1. antifluorite Na2Se: PBEsol volume 26.0 Å³/atom; vs lab value: volume = 26.31 Å³/atom (diffraction)
2. intermetallic SrTl (Pm-3m): PBEsol volume 32.6 Å³/atom; vs lab value: volume = 32.92 Å³/atom (diffraction)
3. AlBNP (P3m1): LDA volume 11.3 Å³/atom
4. tantalum ruthenium germanide TaRuGe (P4/nmm): r2SCAN volume 15.9 Å³/atom
5. MoW2 (Immm): r2SCAN volume 16.2 Å³/atom
6. rock-salt NaBr (Fm-3m): PBE volume 27.5 Å³/atom; vs lab value: volume = 26.64 Å³/atom (diffraction)
7. B2 AlRu, ε_[110] = -0.8%, uniaxial: SevenNet-l3i5 (machine-learned potential) volume 13.5 Å³/atom; vs lab value: unstrained AlRu (Pm-3m): volume = 13.39 Å³/atom (diffraction)
8. ordered CuI0.5Br0.5 (P-4m2): PBEsol volume 24.0 Å³/atom
9. ordered PbS0.5Se0.5 (P3m1): revPBE volume 30.4 Å³/atom
10. ScAlN2 (P4/mmm), -1% uniaxial strain along [110]: CHGNet 0.3.0 (machine-learned potential) volume 10.1 Å³/atom
11. Nb, P = 6 GPa: r2SCAN volume 17.5 Å³/atom; vs lab value: Nb (Im-3m) at ambient pressure: volume = 17.98 Å³/atom (diffraction)
12. loellingite FeAs2: r2SCAN volume 15.0 Å³/atom; vs lab value: volume = 15.24 Å³/atom (diffraction)
13. rubidium vanadium oxide Rb3VO8 (I-42m): PET-OMAD-S (machine-learned potential) volume 15.7 Å³/atom
14. osmium oxide OsO2 (P4_2/mnm), -4.5% equibiaxial strain in (110): PET-OMat-S (machine-learned potential) volume 10.3 Å³/atom; vs lab value: unstrained OsO2 (P42/mnm): volume = 10.75 Å³/atom (diffraction)
15. zinc-blende ZnO, P = 6 GPa: PBE volume 11.9 Å³/atom; vs lab value: ZnO (P63mc) at ambient pressure: volume = 11.90 Å³/atom (293 K, diffraction)
16. TaWGe2Si2 (P4/mmm): PBE volume 15.0 Å³/atom